DFT results

At the DFT-r2SCAN level, NiPd2As2 in Ibam shows a mean atomic volume of 15.3 Å3/atom. At the DFT-r2SCAN level, KSmMo2O8 in #82 shows a mean atomic volume of 14.1 Å3/atom. According to rev-vdW-DF2, ordered Sn0.5Ge0.5S in #26 has a mean atomic volume of 22.9 Å3/atom. According to DFT-PBE, NpAuPb in #216 has a mean atomic volume of 28.0 Å3/atom. At the DFT-PBE level, PaRu3 in #221 shows a mean atomic volume of 16.5 Å3/atom. At the DFT-r2SCAN level, TlCd8Rh15O32 in #166 shows a mean atomic volume of 12.3 Å3/atom. According to DFT (LDA), YAlO3 in Pnma has a mean atomic volume of 9.8 Å3/atom. In the lab, YAlO3 (P63/mmc) shows a volume of 12.34 Å³/atom (diffraction). According to DFT-PBEsol, Sr2Pd6B in #225 has a mean atomic volume of 16.5 Å3/atom. According to r2SCAN+rVV10, La3AsS3 in #62 has a mean atomic volume of 26.8 Å3/atom. At the DFT-r2SCAN level, Ni2Si in P-62m (no spin) shows a mean atomic volume of 10.7 Å3/atom. Experiment gives Ni2Si (P63/mmc) a volume of 10.51 Å³/atom (diffraction). At the r2SCAN+rVV10 level, 1T-ZrS2 in #164 shows a mean atomic volume of 22.8 Å3/atom. At the r2SCAN+rVV10 level, Si2O3Cl2 in #150 shows a mean atomic volume of 23.0 Å3/atom. Experimentally, Si2O3Cl2 (R-3) has a volume of 20.34 Å³/atom (291 K, diffraction). According to HSE06+D3, CsAs4O6F in #12 has a mean atomic volume of 17.3 Å3/atom. According to DFT-r2SCAN, Mg3Ga2AlB6 in #156 has a mean atomic volume of 11.3 Å3/atom. At the DFT-PBE level, CeAs in #225 shows a mean atomic volume of 26.8 Å3/atom. Experimentally, CeAs (Fm-3m) has a volume of 27.82 Å³/atom (diffraction). According to r2SCAN+rVV10, GdBrCl2 in #63 has a mean atomic volume of 25.4 Å3/atom. According to DFT-PBE, rutile-type RuO2 has a mean atomic volume of 10.6 Å3/atom. Experiment gives it a volume of 10.45 Å³/atom (diffraction). According to DFT-r2SCAN, NaLiMoO4 in #159 has a mean atomic volume of 13.7 Å3/atom. At the DFT-r2SCAN level, Ni2Ga2Si in #139 shows a mean atomic volume of 12.8 Å3/atom. At the r2SCAN+rVV10 level, HgTeO2F4 in #2 shows a mean atomic volume of 14.6 Å3/atom. According to DFT-r2SCAN, Pt3Ga2Ge5 in #139 has a mean atomic volume of 17.4 Å3/atom. According to DFT-r2SCAN, Ac2TeO6 in #150 has a mean atomic volume of 15.7 Å3/atom. According to DFT-r2SCAN, RaCaSbH in P4/nmm has a mean atomic volume of 29.1 Å3/atom. According to DFT-r2SCAN, CsIr2Ge2 in I4/mmm has a mean atomic volume of 25.0 Å3/atom. According to vdW-DF3-opt2, ordered Sn0.5Ge0.5O in #7 has a mean atomic volume of 17.8 Å3/atom. According to r2SCAN+rVV10, YBiCl6 in #148 has a mean atomic volume of 27.9 Å3/atom. At the HSE06+D3 level, TiS2Cl2 in C2/m shows a mean atomic volume of 20.3 Å3/atom. At the DFT-r2SCAN level, Y2NiRu in #221 shows a mean atomic volume of 19.4 Å3/atom. At the DFT-r2SCAN level, CsRb2TlV2O6F2 in #164 shows a mean atomic volume of 20.4 Å3/atom. At the DFT-r2SCAN level, HfNF in #14 shows a mean atomic volume of 12.4 Å3/atom. At the DFT-r2SCAN level, YNbO4 in I41/amd shows a mean atomic volume of 14.6 Å3/atom. When YNbO4 (C2/c) is measured, the volume is 12.36 Å³/atom (diffraction). According to DFT-r2SCAN, La3PbO in #221 has a mean atomic volume of 26.2 Å3/atom.